CaBaN (R3m) by r²SCAN+rVV10 → V/N 28.6 A^3/atom
Cs<sub>2</sub>FeCrC<sub>6</sub>N<sub>6</sub> (Fm-3m) by DFT (r2SCAN) → V/N 16.3 A^3/atom
BiPd<sub>6</sub>Sc (P4/mmm) by DFT (r2SCAN) → V/N 16.4 A^3/atom
Zr<sub>2</sub>Hf (Pnma) by DFT (r2SCAN) → V/N 23.1 A^3/atom
Yb (Im-3m) by DFT (r2SCAN) → V/N 33.7 A^3/atom; vs experiment: Yb (Fm-3m): volume = 41.28 Å³/atom (diffraction)
ZnSbI (Cmcm) by r²SCAN+rVV10 → V/N 33.6 A^3/atom
CaAs<sub>2</sub>S<sub>4</sub> (P1) by r²SCAN+rVV10 → V/N 23.5 A^3/atom
Sn<sub>2</sub>PbSrSe<sub>4</sub> (P2/m) by r²SCAN+rVV10 → V/N 28.5 A^3/atom
PtBa<sub>8</sub>P<sub>2</sub> (C2/m) by DFT (r2SCAN) → V/N 47.2 A^3/atom
InPd<sub>3</sub>Mg<sub>2</sub>La<sub>3</sub> (Amm2) by DFT (r2SCAN) → V/N 24.1 A^3/atom
C<sub>13</sub>H<sub>17</sub>ClN<sub>4</sub>O<sub>4</sub> (P2<sub>1</sub>) by r²SCAN+rVV10 → V/N 8.7 A^3/atom
NiZn<sub>2</sub>Na<sub>3</sub>F<sub>9</sub> (P-3m1) by r²SCAN+U → V/N 12.5 A^3/atom
V2SbO6 (P42nm) by r²SCAN+U → V/N 10.6 A^3/atom
ZnAgMg<sub>4</sub> (I422) by DFT (r2SCAN) → V/N 19.9 A^3/atom
Sc2Te2S2O13 (P-1) by DFT (r2SCAN) → V/N 13.5 A^3/atom
BiTi<sub>2</sub> (I4/mmm) by DFT (r2SCAN) → V/N 19.4 A^3/atom